DFT results

Calculations on As1 Br2 Rb1 Sr2 in P-6m2 with DFT (r2SCAN) yield a theoretical band gap of 0.86 eV. Calculations on F2 H1 In1 in P4/mmm (on the lattice of ScHF2) with DFT (r2SCAN) yield a conduction-band effective mass of 0.33 m_0. Calculations on C2 Hf1 Si1 in P6₃mc (+1.6% biaxial strain in the (0001) plane, other dimensions held) with DFT-PBEsol yield a directionally averaged hole effective mass (harmonic mean) of 0.471 m_0 and a mean in-plane stress σ∥ (positive = tensile) of 5.814 GPa. With DFT-PBEsol, we obtain for InScN2 in I-42d a D_calc of 5.252 g/cm^3, a mean distance to the closest neighbouring atom of 2.110 Å, an a-axis length of 4.901 Å, a lattice parameter c of 9.889 Å and a minimum pair distance r_min around In sites of 2.167 Å. With PBE+D3(BJ), we obtain for O1 Sn1 in Pmn2₁ a static k value of 15.1. When O1 Sn1 (tP4, P4/nmm) is measured, the static permittivity is 9.72. Calculations on Al2 Ga1 In1 O6 in R3 (at 7.5 GPa) with DFT-PBEsol yield a lowest optical phonon frequency at Γ (imaginary shown as negative) of 164.9 cm⁻¹, an ε∞ (isotropic average) of 3.877, a long-wavelength index of refraction (isotropic average) of 1.969 and an optical anisotropy Δn (ne − no) of -0.011. With optB88-vdW, we obtain for I1 O6 Pb2 Rb1 in Fm-3m a conduction-band effective mass of 0.39 m_0. Calculations on Cd1 S3 Zn2 in R3 with DFT-PBE yield an atomic volume of 22.1 A^3/atom. With DFT-PBEsol, we obtain for Ge1 Si3 in Pmn2₁ a first-shell Ge bond distance (max.) of 2.402 Å. Calculations on Ge5SiN8 in F-43m with HSE06@PBE yield a theoretical Eg^dir of 3.188 eV. With PET-MAD-S 1.6 (machine-learned potential), we obtain for As2 K1 Pt2 Y1 in Pmm2 (remark: without LO-TO splitting) a highest Γ-point phonon frequency of 243 cm⁻¹. Calculations on Na2 O3 Ti1 in C2/c with DFT-PBE yield a theoretical Eg^dir of 3.425 eV. With DFT (LDA), we obtain for ZnGeN2 in R3m (+0.8% biaxial strain in the (0001) plane) (remark: without LO-TO splitting) a highest Γ-point phonon frequency of 777 cm⁻¹. When unstrained ZnGeN2 (Pna21) is measured, the highest zone-centre phonon is 785.9 cm⁻¹ (single crystal, polarized micro-Raman). Calculations on ScInAlN3 in P3m1 with DFT-PBE yield a theoretical band gap of 1.72 eV. Calculations on Ni1 Si4 Ti1 in Amm2 with MACE-MPA-0 (machine-learned potential) yield an atomic volume of 13.0 A^3/atom. Calculations on AgCu4NiSn2 in Pm with DFT (r2SCAN) yield an a-axis length of 4.831 Å, a b of 4.354 Å, a lattice parameter c of 5.540 Å, a D_calc of 9.381 g/cm^3, a mean distance to the closest neighbouring atom of 2.628 Å and a conventional unit-cell parameter β of 90.79 degrees. Calculations on O2 S1 in P4₃2₁2 with DFT-PBEsol yield an elastic stiffness c44 of 2.97 GPa. Calculations on Al2 Co1 in P-3m1 (at 8 GPa) with DFT-PBEsol yield an electronic density of states near the Fermi level (within about 0.2 eV) of 0.612 states/eV per atom, a spin polarization near EF of 0.98 % and a maximum site-projected spin moment of 0.354 Bohr magnetons. With DFT (r2SCAN), we obtain for Heusler TiCo2Sn in Fm-3m (remark: doubtful: the average over energy may be far from the value at the Fermi level itself, and can even change the other way) a spin polarization near EF of 99.17 %. With vdW-DF-cx, we obtain for Hf1 O8 Zr3 in Pmm2 (+1% biaxial strain in the (001) plane) a theoretical Eg^dir of 3.950 eV. Calculations on Cu4 N4 Os1 in P-43m with PET-OMat-S (machine-learned potential) (remark: without LO-TO splitting) yield a highest Γ-point phonon frequency of 767 cm⁻¹. Calculations on Ge11 Sn5 in Pm (+1.6% biaxial strain in the (001) plane) with hybrid DFT (HSE06) (remark: doubtful: the step to a band edge, which was taken from another method's bands, may not hold here) yield a theoretical band gap of 0.00 eV. With GLLB-SC, we obtain for Ge1 I3 Tl1 in R3m (-0.8% uniaxial strain along [0001]) a theoretical Eg^dir of 1.505 eV. Calculations on 2H-WSe₂ (-2% biaxial strain in the (0001) plane) with PBE0 yield a theoretical Eg^dir of 3.075 eV. Measurements on unstrained WSe2 (2H, P63/mmc) find a smallest direct gap of 1.78 eV (single crystal, 117 K, A exciton series limit, n = 2 to 5, thickness above 200 nm, exciton absorption series). With DFT (r2SCAN), we obtain for BiInS2Te in Imm2 an atomic volume of 36.2 A^3/atom. Calculations on WTiO4 in Imm2 (+2.4% biaxial strain in the (001) plane) with DFT-PBEsol yield an a-axis length of 4.093 Å, a b of 6.702 Å, a lattice parameter c of 7.001 Å, a D_calc of 5.113 g/cm^3, a mean distance to the closest neighbouring atom of 1.868 Å and a shortest W–neighbor distance in the first coordination shell of 1.831 Å. With DFT-PBE, we obtain for Sn2HgN2 in P4mm an atomic volume of 21.1 A^3/atom. With PET-OMat-S (machine-learned potential), we obtain for BaCa2Sb2 in Cmc21 an E_form of -1.03 eV atom⁻¹. Calculations on Al3BN2As2 in Pmm2 with SevenNet-0 (machine-learned potential) (remark: doubtful: it relaxed to a cell whose proportions differ from the given one's by over 8%) yield a K0 of 116 GPa. Calculations on LaNiB2 in P41 with DFT-PBE yield an atomic volume of 15.3 A^3/atom. With PBE+U, we obtain for Ca3FeO4F in I4/mcm a maximum site-projected spin moment of 4.140 Bohr magnetons. Calculations on As1 Fe1 Ni2 O6 in R3 with DFT (LDA) yield a magnetic moment per atom of 0.51 μ_B/atom.